Computed values

| crystal | space group | case | functional | remark | result | expt. |
|---|---|---|---|---|---|---|
| RuNiSi3 | I4mm | - | PBE | - | density of states within about 0.2 eV of the Fermi level 0.617 states/eV per atom; Drude plasma energy (mean over directions) 3.828 eV; Drude plasma energy (in the basal plane) 4.081 eV; Drude plasma energy (along c) 3.264 eV; resistivity times mean free path, ρλ (mean over directions) 14.62 10⁻¹⁶ Ω m²; resistivity times mean free path, ρλ (in the basal plane) 12.64 10⁻¹⁶ Ω m² | - |
| Li$_{3}$As | #225 | - | vdW-DF-C09 | - | calculated smallest direct gap 2.317 eV | - |
| GaSc$_{3}$O$_{6}$ | #155 | R32 ordered phase, 38% dissimilar pairs | PBE | - | energy relative to the R3 order 0.079 meV/atom | - |
| GeSiO$_{4}$ | #7 | +3% biaxial (001) strain at constant perpendicular cell length | PBE0@PBE | - | calculated smallest direct gap 7.436 eV | - |
| t-ZrO$_{2}$ | - | [001], [100] shear strain component = +4.5% | PBE | - | mean distance to the nearest neighbour 2.070 Å; shortest distance from Zr to its first shell of neighbours 2.065 Å; longest distance from Zr to its first shell of neighbours 2.089 Å | - |
| Lu3Sc5S | P-62m | - | r²SCAN+SOC | - | density of states within about 0.2 eV of the Fermi level 1.082 states/eV per atom | - |
| cubic perovskite TiPbO$_{3}$ | - | - | PET-MAD-S 1.6 (machine-learned potential) | - | volume 12.2 Å³/atom | TiPbO3 (P4mm): volume = 12.68 Å³/atom (298 K, diffraction) |
| YFeAsS | #129 | magnetic moments reversed on every other (001) plane | PBE | - | net magnetic moment 0.00 μB/atom | - |
| α-CsCl | - | - | HSE06@PBE | - | calculated band gap 6.28 eV | band gap = 8.3 eV |
| WMoSe$_{4}$ | #164 | +2.4% [11$\bar{2}$0] uniaxial strain | GFN1-xTB (tight binding) | - | hole mass (harmonic mean over directions) 0.730 m_e; energy relative to the unstrained cell 4.819 meV/atom; uniaxial stress, positive in tension 3.249 GPa | - |
| BiFe$_{2}$Cl | - | two-dimensional (2D) nanosheet | HSE06 | - | net magnetic moment 1.50 μB/atom | - |
| AlGaBN$_{3}$ | #8 | pressure: 8 GPa | r²SCAN+D3(BJ) | doubtful | hole mass (harmonic mean over directions) 0.866 m_e | - |